We ran B3LYP on Mg2Pb2ZnSe5 in Imm2 and found that its calculated smallest valence-to-conduction band gap at the same k-point is 2.338 eV.

We ran DFT (r2SCAN) on Ba2GaVO6 in Fm-3m (on the lattice of Ba2GaNbO6) and found that its calculated smallest valence-to-conduction band gap at the same k-point is 1.715 eV.

We ran HSE06+D3 on Sb₂STe₂ in No. 10 (-1% uniaxial strain along [010]) and found that its calculated smallest valence-to-conduction band gap at the same k-point is 0.664 eV, its median optical transition energy is 2.311 eV, its strain energy is 0.655 meV per atom and its uniaxial stress σ (positive in tension) is -0.692 GPa.

In experiments on unstrained ZrO2 (monoclinic, P21/c), the smallest direct gap is 5.3 eV (electron energy loss spectroscopy). We ran DFT (r2SCAN) on baddeleyite (zirconia) (-4.5% uniaxial strain along [001]) and found that its calculated smallest valence-to-conduction band gap at the same k-point is 4.488 eV.

We ran hybrid DFT (HSE06) on GaAlBP₃ in No. 8 (on the lattice of GaAlBAs3) and found that its calculated smallest valence-to-conduction band gap at the same k-point is 2.083 eV, its orientationally averaged effective hole mass (harmonic average) is 0.261 m_e, its VRH shear modulus G is 61.48 GPa, its Young's modulus (Voigt–Reuss–Hill average) is 137.7 GPa, its Poisson's ratio (Hill) is 0.120 and its longitudinal wave velocity of the polycrystalline aggregate is 7.074 km s⁻¹.

We ran hybrid DFT (HSE06) on LiAlSnPbO₆ in No. 146 and found that its calculated smallest valence-to-conduction band gap at the same k-point is 2.880 eV.

When Al₄B₃P₇ in No. 44 is calculated with PBE0, the calculated smallest valence-to-conduction band gap at the same k-point is 2.377 eV.

When Y₃O₄At in No. 123 is calculated with DFT (PBEsol), the calculated smallest valence-to-conduction band gap at the same k-point is 1.721 eV.

We ran HSE06+D3 on C₅H₈Te₃ in No. 15 (at 4 GPa) and found that its calculated smallest valence-to-conduction band gap at the same k-point is 1.029 eV and its orientationally averaged effective hole mass (harmonic average) is 0.639 m_e.

We ran r²SCANh on Pb₃STeSe in No. 12 (+2.4% biaxial strain in the (100) plane, other dimensions held) and found that its calculated smallest valence-to-conduction band gap at the same k-point is 1.197 eV, its strain energy is 10.27 meV per atom and its mean in-plane stress σ_∥ (positive = tensile) is 2.025 GPa.

We ran DFT-LDA on ordered TiRhSb₀.₇₅As₀.₂₅ in No. 215 and found that its calculated smallest valence-to-conduction band gap at the same k-point is 0.734 eV.

We ran DFT-LDA on Cs₂InBiI₆ in No. 146 (+2.25% shear strain between [1-100] and [0001]) (remark: doubtful: the cells may differ in a second way, such as a distortion that only some of them made, so their differences needn't come from the stated change) and found that its calculated smallest valence-to-conduction band gap at the same k-point is 0.413 eV.

We ran DD-PBE0 on C12H10Cl2HgN2O4 in P-1 (at 2 GPa) and found that its calculated smallest valence-to-conduction band gap at the same k-point is 4.408 eV.

We ran hybrid DFT (HSE06) on AgInOS in No. 14 and found that its calculated smallest valence-to-conduction band gap at the same k-point is 1.176 eV and its median optical transition energy is 5.679 eV.

We ran DFT (r2SCAN) on ordered Cu₂Zn₀.₅Cd₀.₅SiS₂Se₂ in No. 1 (-1% uniaxial strain along [010]) and found that its calculated smallest valence-to-conduction band gap at the same k-point is 1.113 eV.

We ran HSE06+D3 on ZrPt₂S₃Se₃ in No. 156 and found that its calculated smallest valence-to-conduction band gap at the same k-point is 1.643 eV.